Computed values

- cubic BiBAsO3(BO3) [P2_13]: DFT (r2SCAN) magnetic moment per atom 0.0 μB per atom
- orthorhombic Zr3In [Cmcm]: DFT (r2SCAN) atomic volume 23 Å^3/atom [measured: Zr3In (Pm-3m): volume 22.18 Å³/atom (diffraction)]
- orthorhombic Y4BiS2 [Cmcm], (1 3 0) facet: r2SCAN+rVV10 WF 3.1 eV
- hexagonal RbHf2Zr3N6 [P-6m2]: DFT (r2SCAN) atomic volume 13 Å^3/atom
- La2Au2Ti3O10 [Cmce], elements: metals: hybrid DFT (HSE06) formation energy of the most stable exchange antisite pair 2.26 eV
- alpha-Al2O3 [R-3c]: hybrid DFT (HSE06) calculated smallest direct band-gap energy Eg,dir 8.14 eV [measured: band gap 9.0 eV (sapphire)]
- rhombohedral Mo6Se7 [R3]: DFT (r2SCAN) ΔHf -0.5 eV atom⁻¹
- monoclinic CoRuSi2 [P2_1]: DFT (r2SCAN) elastic shear modulus 121 GPa, Young's modulus 306 GPa
- PbGd12In3O24 [R-3]: DFT (r2SCAN) density ρ 7.66 g/cm3, energy relative to the most stable decomposition products 27 meV atom⁻¹, cohesive energy Ec 6.33 eV atom⁻¹
- orthorhombic Na4TiTeSe3 [Pnma], (1 0 1) facet: r2SCAN+rVV10 (remark: perhaps lowered by a distortion) surface energy 0.3 J m-2
- Hg3Zn5Sn8P16 [C2]: r2SCAN+rVV10 elastic shear modulus 39 GPa, Young's modulus 99 GPa
- orthorhombic zinc selenate (ZnSeO4) [Pnma]: r2SCAN+rVV10 ΔHf -1.1 eV atom⁻¹ [measured: ZnSeO4 (phase not stated): formation enthalpy -664.73 kJ/mol (298.15 K, solution calorimetry)]
- tetragonal Sc5In7Sn8 [P4/m], (1 2 1) facet: DFT (r2SCAN) surface energy 0.5 J m-2
- orthorhombic LiBeGa3As4 [I222]: DFT (r2SCAN) hydrogenic donor binding energy 14.8 meV, aB* of a hydrogen-like donor 35.6 Å, static permittivity εs in the screened Coulomb potential of a point charge 13.5
- orthorhombic BiAuO3 [Pbcm], (1 1 0) facet: DFT (r2SCAN) surface energy 0.4 J m-2
- orthorhombic CoZn2Ga [Cmmm]: DFT (r2SCAN) magnetic moment per atom 0.1 μB per atom
- trigonal ordered Ge0.05Si0.95C [P3m1]: r2SCAN+rVV10 density ρ 3.39 g/cm3, energy relative to the most stable decomposition products 22 meV atom⁻¹, cohesive energy Ec 6.53 eV atom⁻¹
- Li3TeF [Pm-3m]: DFT (r2SCAN) elastic shear modulus 33 GPa, Young's modulus 78 GPa
- trigonal AgZnAl [P-3m1]: DFT (r2SCAN) density ρ 7.02 g/cm3, energy relative to the most stable decomposition products 42 meV atom⁻¹, cohesive energy Ec 2.64 eV atom⁻¹, DOS(EF) 0.27 per eV per atom
- tetragonal ordered In0.5Al0.5Sb [I-42d], (1 0 2) facet: r2SCAN+rVV10 surface energy 0.7 J m-2
- triclinic Mg20Sb13 [P-1]: r2SCAN+rVV10 bulk elastic modulus 37 GPa
- rhombohedral indium monoselenide (InSe) [R3m]: HSE06+D3 magnetic moment per atom 0.0 μB per atom
- rhombohedral LiAl5Sb5I [R3m]: r2SCAN+rVV10 density ρ 4.20 g/cm3, energy relative to the most stable decomposition products 63 meV atom⁻¹, cohesive energy Ec 3.34 eV atom⁻¹
- CdSnS2 [R-3m]: DD-r2SCANH with spin-orbit coupling calculated E_gap 0.7 eV